Simulation summary

Compound  Symmetry  Case  Method  Remark  Result  experiment
BaFe2O4  Cmc21  element: Fe  PBEsol+U+V (U and V by linear response)  -  highest PBEsol+U+V on-site magnetic moment 3.58 μB  -
MnC4N4H20Te2  C2/c  -  r²SCAN+rVV10  -  E_f -0.25 eV atom⁻¹  -
orthorhombic Y₂MnS₄  Cmc2₁, #36  -  HSE06  -  calculated E_gap 2.10 eV  -
Fe13Co2  C2/m  (31-3) surface  r2SCAN  -  surface formation energy 2.57 J/m2  -
cubic Cu₆FeO₈  Fm3̄m, #225  -  r²SCAN+U  the magnetic order is undecided  largest atom-resolved magnetic moment 4.08 μB; magnetization 0.25 T; spin polarization ratio at the Fermi energy (absolute value) 68 %; energy gain of the FM state over the most stable alternative spin configuration -37 meV per magnetic atom  -
cubic antiperovskite Ca₃PN  -  -  r2SCAN  -  bulk modulus B 69 GPa  -
berlinite (AlPO4)  P3121  -  derived from r²SCAN and from the RPA on formation and cohesion (on r²SCAN's orbitals)  -  random-phase approximation energy of formation relative to the DFT value -0.01 eV atom⁻¹  -
monoclinic SrAg₂MnV₂O₈  C2/c, #15  transition: Curie  HSE06 fit to orders  -  mean-field Curie temperature from HSE06 energy mapping 2 K; Weiss temperature θ from exchange constants fitted to HSE06 spin-configuration energies 2 K; magnon band width W_mag (HSE06 fit to spin configurations) 0.000 meV  -
orthorhombic MgInGaO₄  Imma, #74  -  r2SCAN  -  shear modulus 66 GPa; Young's modulus (Y) 175 GPa  -
BaPtH4  Immm  -  r2SCAN  -  volumetric mass density 6.54 g/cm3; atomisation energy per atom 3.49 eV atom⁻¹  -
rocksalt strontium selenide  -  -  r²SCAN+rVV10  -  magnetization M 0.00 Bohr magnetons per atom  -
orthorhombic KLiZrSe₃  Cmcm, #63  -  HSE06  -  E_f -1.51 eV atom⁻¹  -
CaAl2As2O7  R32  -  HSE06  -  calculated E_gap 5.54 eV  -
cubic potassium thioantimonite (K₃SbS₃)  P2₁3, #198  -  r²SCAN+rVV10  -  magnetization M 0.00 Bohr magnetons per atom  -
orthorhombic Hf₂TiC₃  Immm, #71  -  r2SCAN  -  calculated E_gap 0.00 eV  -
ε-FeSi-type nickel monosilicide  -  -  r2SCAN  -  volume 11.1 A^3/atom  NiSi (Pnma): volume 12.15 Å³/atom (diffraction)
triclinic Cu₆CrO₈  P1̄, #2  -  r2SCAN  -  magnetization M 0.00 Bohr magnetons per atom  -
Sr6ZrO8  Fm-3m  -  diffusion Monte Carlo on cohesion (with LDA's fixed nodes)  -  DMC atomization energy per atom 5.70 eV atom⁻¹  -
LiPtZn3  P213  -  r2SCAN  -  volumetric mass density 9.48 g/cm3; energy above the lowest-energy combination of other phases 74 meV atom⁻¹; atomisation energy per atom 2.75 eV atom⁻¹; Fermi-level density of states 0.36 per eV per atom  -
triclinic Pb₃Ga₄O₁₂  P1̄, #2  -  r²SCAN+rVV10  -  bulk modulus B 168 GPa  -
orthorhombic Ba₃AlF₉  Pnma, #62  -  diffusion Monte Carlo on cohesion (with LDA's fixed nodes, against r²SCAN)  -  diffusion Monte Carlo correction to the cohesive energy -0.06 eV atom⁻¹  -
Fe3SnSi2  P6/mmm  -  r2SCAN  -  E_f -0.05 eV atom⁻¹  -
L21 ScCo₂Sn  -  -  r2SCAN  -  largest atom-resolved magnetic moment 1.31 μB; magnetization 0.00 T; spin polarization ratio at the Fermi energy (absolute value) 0.00 %; energy gain of the FM state over the most stable alternative spin configuration -57 meV per magnetic atom  ordered moment 0.55 μB (for Co, magnetization at 5 K), saturation moment per atom 0.255 μB (at 4.2 or 5 K)
tetragonal TiCoPt  P4/nmm, #129  -  r2SCAN  -  E_f -0.58 eV atom⁻¹  -